Calculated properties

Within r2SCAN meta-GGA, quartz-type GaPO4 is found to have a volume of 12.8 Å³ per atom. In experiments on it, the volume is 12.60 Å³/atom (173 K, diffraction).

Within GGA-PBEsol, Er2NiSb2 (R3m) is found to have an energy of formation of -0.99 eV per atom.

the bcc Be(110) surface was studied in r2SCAN meta-GGA, where its work function equals 5.11 eV. As measured, Be (P63/mmc) has a work function of 4.98 eV.

AlRbP2O6F2 (P-3m1) was studied in r2SCAN meta-GGA, where its net moment equals 0.00 μB per atom.

Within VASP (PBEsol with hybrid band edges), 600 °C-grown GaAs + 33% AlAs alloy (anion share 0.42, Be dopant at 10^17.53 atoms/cm³) is found to have a log10 of the holes per cm³ of 17.46, an acceptor level of 0.0363 eV, a log10 of the compensating charge per cm³ of 12.27 and a supersaturation of -0.438 eV.

Within r2SCAN+rVV10, scandium aluminum hydride (Sc3AlH) (Pm-3m) is found to have a largest atomic moment of 0.35 μB, a magnetisation of 0.33 T, a size of the spin polarisation at Fermi level of 32 % and a lead of parallel spins over the best other order of 39.4 meV per magnetic atom.

Heusler PbMnRh2 was studied in r2SCAN meta-GGA, where its net moment equals 1.26 μB per atom. When it is measured, the net moment is 1.03 μB/atom.

Within r2SCAN+rVV10, GaTi4VO12 (P1) is found to have a net moment of 0.00 μB per atom.

LaAsSe (P4/nmm) was studied in r2SCAN+rVV10, where its calculated band gap equals 0.00 eV.

HfPd2Cu intermetallic (P4/mmm) was studied in r2SCAN meta-GGA, where its net moment equals 0.00 μB per atom.

dysprosium nickel beryllium silicide (DyNi2BeSi) (I4mm) was studied in r2SCAN meta-GGA (remark: 4f moments left out; the magnetic order is undecided), where its net moment equals 0.11 μB per atom.

CuBiOSe (P4/nmm) was studied in r2SCAN+rVV10, where its energy of formation equals -0.76 eV per atom.

Within GGA-PBE, the CrB-type PtTh(111) surface is found to have a surface energy of 1.04 J/m².

KSnBr3 (R-3) was studied in a fit to the RPA's screening (on r2SCAN's bands), where its inverse range of the screening equals 1.11 Å⁻¹.

Pb3Mg4TiO12 (R3) was studied in HSE06 hybrid DFT, where its calculated band gap equals 2.92 eV.

Within our DFT code (rVV10), Zn MOF-74 with Zn on 3 of six sites and F on its rings is found to have a binding of PH3 of 86.6 kJ/mol, a binding of CO2 of 42.8 kJ/mol, a largest sphere that fits of 11.4 Å and a largest sphere that passes of 10 Å.

TbRu2Ge2 (I4/mmm) was studied in r2SCAN meta-GGA, where its volume equals 17.7 Å³ per atom. In the lab, it shows a volume of 17.55 Å³/atom (diffraction).

Within r2SCAN meta-GGA, LuCu4Be intermetallic (R3m) is found to have a density of 9.27 g/cm³, an energy above competing phases of 13 meV/atom, a cohesive energy of 4.15 eV/atom and a states at Fermi level of 0.39 per eV per atom.

Within r2SCAN+rVV10, strontium tungsten sulfide (SrWS4) (I-42m) is found to have a density of 4.02 g/cm³, an energy above competing phases of 121 meV/atom and a cohesive energy of 4.94 eV/atom.

Within r2SCAN+rVV10, strontium tin arsenide (SrSnAs2) (I4/mcm) is found to have a volume of 25.9 Å³ per atom.

Ni3Cu4Al8 intermetallic (Pm-3m) was studied in GGA-PBE, where its volume equals 13.3 Å³ per atom.

Pt3Pd/Co/Rh(111) under +1% strain was studied in our DFT code (PBE), where its d-band centre equals -2.56 eV, its lowest exchange energy with the second layer equals 0.72 eV, its height of OH above the scaling line equals 0.32 eV, its overpotential of oxygen reduction equals 0.406 V and its overpotential of hydrogen evolution equals 0.01 V.

Within our DFT code (PBEsol), HfO2 in the polar orthorhombic phase after addition of 1 O, 1 Y and 2 H and removal of 1 Hf (q = +1, structure 107937) is found to have an energy from the start of 0.04 eV.

the Sc5Li4Po6Te4(001) surface (C2/m) was studied in r2SCAN+rVV10, where its surface energy equals 0.40 J/m².

Within r2SCAN meta-GGA, Gd3Ni intermetallic (Pnma) is found to have a net moment of 5.92 μB per atom.

LaSI (P4/nmm) was studied in r2SCAN+D4, where its energy of formation equals -2.22 eV per atom.

Within GGA-PBEsol, a 10 µm, 7×10¹⁵ cm⁻³ doped 3C-GaN drift region is found to have an energy above the binaries of 6.5 meV per atom.

Within HSE06 defect energies with mass action, WS2, doped with 10^19.3 cm⁻³ Ta, grown at 900 °C with anion share 0 (remark: an upper limit) is found to have a log10 of the compensating charge per cm³ of 12.

Within r2SCAN+rVV10, indium aluminum oxide (InAlO3) (P6_3/mmc) is found to have a density of 5.84 g/cm³, an energy above competing phases of 31 meV/atom and a cohesive energy of 5.60 eV/atom.

nickel platinum fluoride (NiPtF6) (R-3) was studied in r2SCAN meta-GGA, where its energy of formation equals -1.83 eV per atom.

Ta-doped WSe2 (10^19.4 cm⁻³) grown at 1000 °C with an anion share of 0.1 was studied in VASP (PBEsol with hybrid band edges) (remark: an upper limit), where its log10 of the compensating charge per cm³ equals 12.

Ba3AlSnF5 (R3m) was studied in r2SCAN meta-GGA, where its volume equals 22.3 Å³ per atom.